Simulation summary

According to r2SCAN meta-GGA, Ca(OH)2-II has a dE_g/dP of 83.8 meV/GPa, a computed bandgap volume deformation potential αV of -4.49 eV, a computed logarithmic volume derivative of the minimum direct bandgap of -4.49 eV and a bulk modulus −V(∂P/∂V) of 53.6 GPa. When Ca(OH)2 (trigonal portlandite (brucite group), P-3m1) is measured, the bulk modulus is 32.4 GPa (single crystal, Brillouin spectroscopy).

According to r2SCAN meta-GGA, orthorhombic MgScVS4 (Imma) has a dE_g/dP of -27.4 meV/GPa, a computed bandgap volume deformation potential αV of 2.16 eV, a computed logarithmic volume derivative of the minimum direct bandgap of 2.04 eV, a logarithmic volume derivative of the magnetic moment of 0.26 and a bulk modulus −V(∂P/∂V) of 78.8 GPa.

According to r2SCAN meta-GGA, triclinic CaAl2B28 (P1) has a dE_g/dP of -1.4 meV/GPa, a computed bandgap volume deformation potential αV of 0.26 eV and a bulk modulus −V(∂P/∂V) of 192 GPa.

At the r²SCAN+U level, orthorhombic MnTaV2O8 (Cmmm) shows a dE_g/dP of 12.6 meV/GPa, a computed bandgap volume deformation potential αV of -2.96 eV, a logarithmic volume derivative of the magnetic moment of 0.52 and a bulk modulus −V(∂P/∂V) of 235 GPa.

According to r²SCAN+rVV10, monoclinic BaSr5S6 (C2/m) has a dE_g/dP of -37.3 meV/GPa, a computed bandgap volume deformation potential αV of 1.97 eV, a computed logarithmic volume derivative of the minimum direct bandgap of 2.17 eV and a bulk modulus −V(∂P/∂V) of 52.7 GPa.

At the r2SCAN meta-GGA level, monoclinic SbP2O7 (P21) shows a dE_g/dP of 58.9 meV/GPa, a computed bandgap volume deformation potential αV of -1.82 eV, a computed logarithmic volume derivative of the minimum direct bandgap of -1.36 eV, a logarithmic volume derivative of the magnetic moment of -1.51 and a bulk modulus −V(∂P/∂V) of 30.9 GPa.

At the r2SCAN meta-GGA level, triclinic Ba2BiO4 (P1) shows a dE_g/dP of -20.1 meV/GPa, a computed bandgap volume deformation potential αV of 1.80 eV, a computed logarithmic volume derivative of the minimum direct bandgap of -0.06 eV and a bulk modulus −V(∂P/∂V) of 89.3 GPa.

According to r2SCAN meta-GGA, tetragonal Cu2InAlS4 (I-4) has a dE_g/dP of 55.3 meV/GPa, a computed bandgap volume deformation potential αV of -4.44 eV, a computed logarithmic volume derivative of the minimum direct bandgap of -4.44 eV and a bulk modulus −V(∂P/∂V) of 80.3 GPa.